Simulation summary

- trigonal ordered Ga$_{0.25}$Al$_{0.75}$N (P3m1, trigonal), under an applied pressure of 10 GPa: r2SCAN meta-GGA (remark: without LO-TO splitting) ω$_{max}$(Γ) 874 1/cm
- rhombohedral CaB$_2$HfO$_6$ (R$\bar{3}$c, rhombohedral), ε$_{biax}$ = -3.6% in the (0001) plane: r2SCAN meta-GGA a-axis lattice constant 4.725 Å, lattice constant c 33.96 Å, ρ 5.101 g/cc, average nearest-neighbor distance 1.534 Å, d$_{min}$(B–first shell) 1.365 Å, longest B–neighbour distance in the first coordination sphere 1.365 Å
- monoclinic Mo$_3$WNbTa (Pm, monoclinic), lattice fixed to that of TaNbWRu$_3$: HSE06 hybrid DFT calculated bandgap 0.00 eV
- monoclinic In$_3$Sc$_2$YS$_6$ (C2/m, monoclinic): r2SCAN meta-GGA average volume per atom 23.7 Å³/atom
- D022 Ni$_3$Nb, under uniaxial strain of +0.5% in the [110] direction: PET-OMat-S (machine-learned potential) (remark: without LO-TO splitting) ω$_{max}$(Γ) 238 1/cm
- Ni3Ge (P63/mmc), -1.2% uniaxial strain along [1-100]: r²SCAN+rVV10 average volume per atom 10.9 Å³/atom
- rock-salt BaO (Fm$\bar{3}$m, cubic): GW (G0W0@PBEsol) calculated minimum vertical band gap 3.197 eV; vs experiment: smallest direct gap = 3.98 eV (NaCl type, single crystal, 2 K, direct gap at X point)
- trigonal CaSr$_2$O$_3$ (P$\bar{3}$m1, trigonal), ε$_{biax}$ = -1% in the (0001) plane: DFT (PBEsol) calculated bandgap 3.19 eV
- w-AlN, +2.25% shear, axes [0001] and [1$\bar{1}$00]: MN12-L calculated bandgap 5.27 eV; vs experiment: unstrained AlN (wurtzite, P63mc): band gap = 6.2 eV (300 K, direct)
- orthorhombic CuSrO$_2$ (Cmcm, orthorhombic), ε$_{biax}$ = -3% in the (010) plane: HSE06 hybrid DFT energy relative to the unstrained structure 13.38 meV/atom, avg. in-plane stress (+ = tension) -5.328 GPa
- WPt5Al4 (P4/mmm): DFT (PBEsol) calculated bandgap 0.00 eV
- orthorhombic Al$_5$Zn$_3$ (Cmmm, orthorhombic): PET-OMAD-S (machine-learned potential) G$_{Hill}$ 29.00 GPa, Young's modulus (Voigt–Reuss–Hill average) 76.95 GPa, Poisson's ratio from the Hill-averaged bulk and shear moduli 0.327, polycrystalline longitudinal elastic wave velocity v$_l$ 5.040 km/s, polycrystalline transverse sound velocity 2.555 km/s, elastic Debye temperature θ$_D$ 342.2 K
- tetragonal ordered In$_{0.625}$Ga$_{0.375}$Sb (I$\bar{4}$m2, tetragonal): r2SCAN meta-GGA Tr(κ$_L$)/3 at 300 K 11.42 W/(m·K), κ$_L$ perpendicular to c at 300 K 11.26 W/(m·K), κ$_L$ along the c axis at 300 K 11.74 W/(m·K), isotopically pure lattice thermal conductivity κ$_{pure}$ at 300 K, averaged over x, y and z 11.49 W/(m·K)
- monoclinic AuAsTe$_4$ (C2/m, monoclinic), under uniaxial strain of -0.75% in the [100] direction: r2SCAN meta-GGA (remark: without LO-TO splitting) ω$_{max}$(Γ) 152 1/cm
- hexagonal MgCN$_2$ (P6$_3$/mmc, hexagonal), +2.25% shear, axes [1$\bar{1}$00] and [11$\bar{2}$0]: r2SCAN meta-GGA average nearest-neighbor distance 1.464 Å, d$_{min}$(C–first shell) 1.226 Å, longest C–neighbour distance in the first coordination sphere 1.226 Å
- cubic HfNH (F$\bar{4}$3m, cubic): r2SCAN meta-GGA formation energy -1.40 eV per atom
- hexagonal VW$_4$N$_5$ (P$\bar{6}$m2, hexagonal): DFT (PBEsol) formation energy -0.53 eV per atom
- monoclinic WTa$_2$O$_8$ (Cm, monoclinic), ε$_{biax}$ = +0.75% in the (001) plane: DFT (PBEsol) (remark: without LO-TO splitting) ω$_{max}$(Γ) 951 1/cm
- monoclinic ZnN$_2$F$_2$ (C2/m, monoclinic), under an applied pressure of 0.5 GPa: HSE06+D3(BJ) calculated minimum vertical band gap 7.378 eV
- 4H-ZnS, under uniaxial strain of -2% in the [11$\bar{2}$0] direction: r2SCAN meta-GGA average volume per atom 19.4 Å³/atom; vs experiment: unstrained ZnS (4-layer polytype, P63mc): volume = 19.81 Å³/atom (diffraction)
- monoclinic BrCl (Cm, monoclinic): rVV10 Γ-point frequency of the computational cell's topmost phonon branch 308.4 1/cm
- monoclinic Pb$_2$BaBr$_5$Cl (Cm, monoclinic): DFT (PBEsol) (remark: without LO-TO splitting) ω$_{max}$(Γ) 163 1/cm
- tetragonal AuNb$_2$ (I4/mcm, tetragonal): r2SCAN meta-GGA average volume per atom 18.4 Å³/atom
- trigonal Ca$_2$SrBaO$_2$Se$_2$ (P3m1, trigonal): HSE06 hybrid DFT (remark: without LO-TO splitting) ω$_{max}$(Γ) 558 1/cm